Crystal  Symmetry  System  Functional  Remark  Result  experiment
NbN  Fm-3m  -  r2SCAN  doubtful  density of electronic states g(E) within roughly 0.2 eV on either side of the Fermi level 0.460 states/eV per atom  -
rhombohedral K4CdP2  No. 166  -  revPBE+D3(BJ)  -  mean atomic volume 34.9 Å³/atom  -
WNbS2Te2  P3m1  -3% uniaxial strain along [11-20]  rev-vdW-DF2  -  computed Eg 0.00 eV  -
Pt2SSe  P-6m2  on the lattice of Ni2SSe  PBE  -  density of electronic states g(E) within roughly 0.2 eV on either side of the Fermi level 0.431 states/eV per atom  -
LaCuOS  P4/nmm  +2% biaxial strain in the (001) plane  PBEsol  -  lowest zone-center optical phonon frequency (negative if imaginary) 60.73 cm⁻¹; average electronic part of the relative permittivity 7.670; static refractive index n(0) averaged over directions 2.769  -
K3IBr2  P-3m1  -  LDA  -  single-crystal elastic constant C33 24.58 GPa; single-crystal elastic constant C44 15.49 GPa  -
tetragonal ordered K0.5Rb0.5H  No. 123  -  r2SCAN  -  compression modulus 16 GPa  -
tetragonal ordered TlSn0.5Ge0.5Cl3  No. 123  at p = 8 GPa  PBEsol  -  length of lattice vector a 4.981 Å; unit cell dimension c 9.924 Å; ρ_calc 5.482 g/cm^3; average nearest-neighbour interatomic distance 2.651 Å; average distance from the Tl site to its 12 nearest neighbors 3.519 Å  -
orthorhombic ordered Si1.5Ge0.5Pb  No. 22  lattice fixed to that of Si3GeSn2  r2SCAN  -  density of electronic states g(E) within roughly 0.2 eV on either side of the Fermi level 0.385 states/eV per atom  -
trigonal MnPt2Co  No. 156  -  r2SCAN  not the ground state  total magnetic moment per atom 1.55 μB per atom  -
tetragonal ScSnSe2I  No. 119  under uniaxial strain of +3% in the [001] direction  PBE  without LO-TO splitting  maximum zone-center phonon frequency (no LO-TO splitting) 242 cm⁻¹  -
zincblende AlSb  -  -  PET-OMat-S (machine-learned potential)  -  estimated Vickers hardness (empirical correlation) 4.214 GPa; polycrystalline longitudinal sound velocity 4.597 km s⁻¹; polycrystalline transverse sound velocity 2.613 km s⁻¹; θD from elastic constants 277.7 K  Knoop hardness 4 GPa, longitudinal speed of sound 4.85 km/s (298 K), transverse speed of sound 2.84 km/s, Debye temperature 292 K (referred to 0 K)
2H-Ge  -  under uniaxial strain of +2% in the [11-20] direction  PET-OMAD-S (machine-learned potential)  -  strain energy 2.589 meV per atom; stress along the uniaxial loading direction (positive for tension) 1.781 GPa  -
Ca2H3PO6  P-62m  -  r2SCAN  -  ρ_calc 2.793 g/cm^3; average nearest-neighbour interatomic distance 1.397 Å; length of lattice vector a 6.498 Å; unit cell dimension c 3.416 Å; average distance from the P site to its 3 nearest neighbors 1.475 Å  -
trigonal GaAl2AsSb2  No. 156  -  PET-OMat-S (machine-learned potential)  -  lowest zone-center optical phonon frequency (negative if imaginary) 43.48 cm⁻¹  -
β-SiC  -  under uniaxial strain of +0.75% in the [110] direction  GFN1-xTB (tight binding)  doubtful: the result may have an error that comes from the set-up or the analysis  electron effective mass 0.43 m0  unstrained SiC (zincblende, F-43m): electron mass 0.31 m_e